orthorhombic ScNbN2Br2 (Pmm2), 2D sheet, 2L
functional: HSE06
calculated energy gap: 0.72 eV

TiAl2 (Cmmm), (100) surface, 5.9 Å film
functional: RPBE
calculated energy gap: 0.00 eV

alumotantite (aluminum tantalate), (010) facet, thickness t = 11.3 Å
functional: HSE06@PBE
calculated energy gap: 5.32 eV

AuAl, (100) slab, ~13 Å thick, outermost Al replaced by Tl
functional: PBEsol
calculated energy gap: 0.00 eV

orthorhombic germanium monosulfide (Pnma)
functional: PBEsol
calculated energy gap: 0.98 eV
measured: band gap 1.6 eV

monoclinic SnGeSeTe (Pm), 2D sheet, 2L
functional: rev-vdW-DF2
calculated energy gap: 0.65 eV

cubic SrPbTi2O6 (Fm-3m)
functional: RPBE
calculated energy gap: 1.97 eV
measured: Pb0.5Sr0.5TiO3 (alloy): optical gap 3.55 eV (film)

1T-niobium disulfide (P-3m1), 2D sheet, 1L
functional: PBEsol
calculated energy gap: 0.00 eV
measured: bulk NbS2 (phase not stated): band gap 0 eV (a metal, no gap)

HfSnS4 (P2/m), sheet, 2 layers
functional: LDA
remark: doubtful: the gap is so narrow that the bands may be crossed or inverted
calculated energy gap: 0.09 eV

beta-manganese dioxide
functional: PBEsol
remark: not the ground state
calculated energy gap: 0.00 eV
measured: band gap 0.26 eV (powder)

rhombohedral sodium bismuth sulfide (R-3m)
functional: PBEsol
calculated energy gap: 1.35 eV
measured: NaBiS2 (alloy, Fm-3m): band gap 1.4 eV (nanostructure, optical absorption)

monoclinic NbWSe2S2 (Pm)
functional: LDA
calculated energy gap: 0.00 eV

potassium nitrate phase IV (010) surface, thickness t = 10.6 Å
functional: HSE06
calculated energy gap: 4.48 eV

hexagonal Zr6GaTe2 (P-62m)
functional: PW91
calculated energy gap: 0.00 eV

PtPdGe2 (P21/m), (010) surface, 7.3 Å film
functional: LDA
calculated energy gap: 0.00 eV

monoclinic Hf2Zr2TiAlN6 (C2)
functional: PBEsol
calculated energy gap: 0.00 eV

orthorhombic CdZn2O3 (Imm2)
functional: HSE06@PBE
calculated energy gap: 1.73 eV

Ba2YNbO6 (Fm-3m), (110) surface, 6.0 Å film
functional: PBEsol
calculated energy gap: 2.41 eV
measured: bulk Ba2YNbO6 (Fm-3m): band gap 3.8 eV (powder, diffuse reflectance)

hexagonal WSi2 (P6222), (0001) surface, 11.0 Å film
functional: optB88-vdW
calculated energy gap: 0.00 eV
measured: WSi2 (hexagonal, P6222): band gap 0.4 eV (film, from temperature dependence of resistivity, resistivity versus temperature)

stishovite (SiO2) (P42/mnm), (001) surface, 5.4 Å film
functional: PBEsol
calculated energy gap: 4.28 eV
measured: bulk SiO2 (P42/mnm): optical gap 8.75 eV (single crystal, 290 K, optical absorption threshold)

tetragonal sodium thioarsenate (P-42_1c)
functional: PBE+D3
calculated energy gap: 1.22 eV

Sb6SSe4Te4 (Cm)
functional: HSE06@PBE
calculated energy gap: 0.43 eV

Nb8C3N3 (C222)
functional: PW91
calculated energy gap: 0.00 eV

hexagonal Ti2Ga (P6_3/mmc)
functional: vdW-DF-C09
calculated energy gap: 0.00 eV

monoclinic hafnium oxide (001) surface, thickness t = 10.5 Å
functional: PBEsol
remark: doubtful: the cells may differ in a second way, such as a distortion that only some of them made, so their differences needn't come from the stated change
calculated energy gap: 4.18 eV
measured: bulk HfO2 (monoclinic, P21/c): band gap 5.7 eV

monoclinic WMoO6 (Pm), 2D sheet, 2L
functional: HSE06@PBE
calculated energy gap: 2.23 eV

orthorhombic Ga4AlP5 (Imm2)
functional: PBE+D4
calculated energy gap: 1.62 eV

orthorhombic AuGa (001) surface (Pnma), thickness t = 12.9 Å
functional: optB88-vdW
calculated energy gap: 0.00 eV
measured: bulk AuGa (Pnma): band gap 0 eV (a metal, no gap)

2H-LiNbS2 (11-20) surface (P6_3/mmc), thickness t = 6.7 Å
functional: PBE
remark: doubtful: the gap is so narrow that the bands may be crossed or inverted
calculated energy gap: 0.11 eV

monoclinic LiGeSiN3 (Cm)
functional: PBE
calculated energy gap: 3.50 eV

PtPdGeSi (Pmn21), (100) surface, 7.2 Å film
functional: r2SCAN+rVV10
calculated energy gap: 0.00 eV

ferroelectric lithium niobate (R3c)
functional: LDA
calculated energy gap: 3.38 eV
measured: band gap 3.9 eV